SrO (space group P4/nmm)
functional: PBEsol+D3(BJ)
theoretical energy band gap: 3.35 eV
measured: SrO (rocksalt, Fm-3m): band gap = 6.1 eV (powder, O K-edge XES and XAS)

rutile TiO2 (space group P42/mnm), +1.5% (001) biaxial strain
functional: r²SCAN
lowest zone-center optical phonon frequency (negative if imaginary): 76.49 cm^-1

zinc-blende CdSe (space group F-43m)
functional: WC
mean atomic volume: 28.3 Å^3/atom
measured: CdSe (P63mc): volume = 28.05 Å³/atom (diffraction)

InWO3 (space group Pm-3m), [001] axis strained uniaxially by -1.5%
functional: GGA-PBEsol
lowest zone-center optical phonon frequency (negative if imaginary): 96.71 cm^-1

Sr2TiNbO6 (space group I4/m), +2% uniaxial strain along [100], other dimensions held
functional: GGA-PBEsol
density of states within about 0.2 eV of the Fermi energy: 0.214 states/eV per atom
strain energy: 3.861 meV per atom
σ_uniaxial (tensile > 0): 5.443 GPa

MgZnAsF (space group P-6m2)
functional: GGA-PBEsol
lowest zone-center optical phonon frequency (negative if imaginary): -130.7 cm^-1

InSbNi2O6 (space group R3), +2% (0001) biaxial strain
functional: r²SCAN
maximum atom-resolved spin moment: 1.608 Bohr magnetons
measured: unstrained InSbNi2O6 (trigonal corundum-related Ni3TeO6 type, R3): ordered moment = 1.89 μB (for Ni, 1.7 K, neutron powder diffraction)

HgSbSe2 (space group R-3m)
functional: WC
E_form: -0.22 eV atom⁻¹